Calculated properties

According to B3PW91, BiBaO$_2$Cl (I4mm) has a calculated direct band gap of 3.951 eV. As measured, BiBaO2Cl (Cmcm) has a band gap of 3.71 eV (powder, UV-vis diffuse reflectance).

At the PET-MAD-S 1.6 (machine-learned potential) level, Ga3NPSb (P3m1) shows a bulk modulus B of 76 GPa.

According to r²SCAN, GaInAu$_2$Se$_4$ (I$\bar{4}$) has a min. optical phonon freq. at Γ (imag. as negative) of -26.65 cm-1.

According to GGA-PBEsol, Ga$_2$Y$_3$ScN$_6$ (P3m1) has a heat of formation of -1.2 eV atom⁻¹.

At the GGA-PBEsol level, V$_4$TaZr (F$\bar{4}$3m) shows a bulk modulus B of 179 GPa.

According to GGA-PBEsol, CsKBrI (R3m) has a cell volume per atom of 45 Å3/atom.

According to PBEsol+D3(BJ)+U, wurtzite-derived Zn$_2$PN$_3$ (+1% biaxial strain in the (010) plane) has a calculated band gap of 3.0 eV. Measurements on unstrained Zn2PN3 (Cmc21) find a band gap of 3.7 eV (powder, diffuse reflectance).

According to HSE, Mo$_2$RuNb (Imm2) has a calculated band gap of 0.0 eV.

According to r²SCAN, Ga6P5Sb (P3m1) (remark: without LO-TO splitting) has an ω$_{max}$(Γ) of 378 cm-1.

According to HSE06+D3(BJ), HgNO$_2$ (P2$_1$/c) (remark: doubtful: it relaxed to a cell whose proportions differ from the given one's by over 8%) has a calculated direct band gap of 3.532 eV.

According to r²SCAN, MnCrNb$_2$ (Fm$\bar{3}$m) (remark: without LO-TO splitting) has an ω$_{max}$(Γ) of 269 cm-1.

According to GGA-PBEsol, CaSrCs$_2$As$_2$ (P$\bar{4}$m2) (remark: doubtful) has an ε(0) of 14.